Calculated properties

tetragonal CrTi3ZrN5 (1 1 0) [No. 107], film 8.6 angstroms in thickness
functional: DFT-r2SCAN
remark: doubtful: it includes the strain energy of another functional's geometry
surface formation energy: 1.24 J/m2

tetragonal NiSi2 (nickel disilicide) [No. 140], (1 0 0)-oriented surface, film 8.2 angstroms in thickness
functional: DFT-r2SCAN
electronic density of states near the Fermi level (within about 0.2 eV): 0.375 states/eV per atom

rhombohedral Be2PI [No. 160], ultrathin sheet, N = 3 layers
functional: DFT (LDA)
remark: doubtful: the gap is so narrow that the bands may be crossed or inverted
calculated electronic band gap: 0.03 eV

hexagonal WRuAl [No. 189]
functional: DFT-r2SCAN
electronic density of states near the Fermi level (within about 0.4 eV): 0.662 states/eV per atom

trigonal Mg2ZnO3 [No. 164], Ga_Zn, 1 out of 4
functional: DFT-PBEsol
substitution energy E_sub: 1.37 eV

monoclinic CsK5Cl6 [No. 12]
functional: DFT-PBE
B_0: 16 GPa

TaAsO [P21/c], (010) surface, 8.4 Å film
functional: DFT-r2SCAN
nearest-neighbor distance averaged over all atoms: 2.159 Å
slab thickness d between the centres of the outermost atoms: 7.370 Å
shortest interatomic distance d_min: 1.856 Å

orthorhombic Ga3PAs2 (1 0 0) [No. 44], film 7.9 angstroms in thickness
functional: DFT-r2SCAN
ionization potential (IP): 5.34 eV

TiNbSi4 [F222], (110) surface, 6.3 Å film
functional: DFT-PBE
WF: 4.16 eV

orthorhombic PbCd2S3 [No. 44]
functional: HSE06@PBE
calculated lowest direct bandgap: 2.545 eV

trigonal MgZn2O3 [No. 156], Vac_O (q = 0) (site 6 of 6), supercell of 36 atoms
functional: DFT-PBEsol
calculated largest energy gap near the Fermi level: 1.526 eV
calculated HOMO-LUMO energy gap ΔE_HL: 1.526 eV
expt.: MgZn2O3 (alloy, P63mc): band gap = 3.99 eV (film, optical transmission)

tetragonal HfTiNbN3 [No. 107], Nb_Ti (q = 0), supercell of 30 atoms
functional: DFT-PBEsol
mean outward relaxation of the nearest neighbours around the defect: 0.046 Å
maximum change in position of a host atom: 0.077 Å

2H-silicon carbide (10-10), H-terminated 5.3 Å slab
functional: DFT (LDA)
electron affinity: 1.95 eV

trigonal InGaAlAs3 [No. 156], As_In (q = 0), 24-atom host supercell, chemical potentials taken from the elemental phases
functional: DFT-PBE
formation energy: 1.33 eV

cubic Ta6GaGe [No. 200]
functional: PW91
electronic density of states near the Fermi level (within about 0.4 eV): 1.077 states/eV per atom

monoclinic GeHf3Si2N8 [No. 6]
functional: DFT-PBEsol
mean atomic volume: 13.8 A^3/atom

monoclinic ordered Sn1.5Ge0.5SiN4 [No. 6], Sn_Si (q = 0) (site 1 of 2), 28-atom host supercell, chemical potentials taken from the elemental phases
functional: DFT-r2SCAN
remark: doubtful: it includes the strain energy of another functional's geometry
formation energy: 3.23 eV

rhombohedral ordered In0.8Ga0.2Sb [No. 160]
functional: DFT-PBE
B_0: 38 GPa

trigonal HfSSe [No. 156], ultrathin sheet, 1-layer
functional: r2SCAN+rVV10
remark: doubtful
ionization potential (IP): 6.00 eV

Al (aluminum), Ga_Al, 1 out of 27
functional: PBE+D4
remark: doubtful: it includes the strain energy of another functional's geometry
substitution energy E_sub: 0.09 eV

cubic Hf4C3N [No. 221]
functional: r2SCAN+rVV10
remark: doubtful: it includes the strain energy of another functional's geometry
excess enthalpy over a mechanical mixture of Fm-3m HfN and Fm-3m HfC: -65.85 meV atom⁻¹

triclinic Ti3VO8 [No. 1], Va_O (q = 0) (site 7 of 8), supercell of 36 atoms
functional: DFT-PBEsol
net spin magnetic moment per cell: 5 μ_B
maximum local spin moment: 1.059 μ_B

monoclinic WGeSi [No. 6], Vac_W (q = 0) (site 4 of 4), supercell of 24 atoms
functional: DFT-PBE
mean outward relaxation of the nearest neighbours around the defect: -0.056 Å
maximum change in position of a host atom: 0.136 Å

Ge2N2O [Cmc21], (110) surface, 4.9 Å film
functional: PBE0@PBE
calculated lowest direct bandgap: 4.311 eV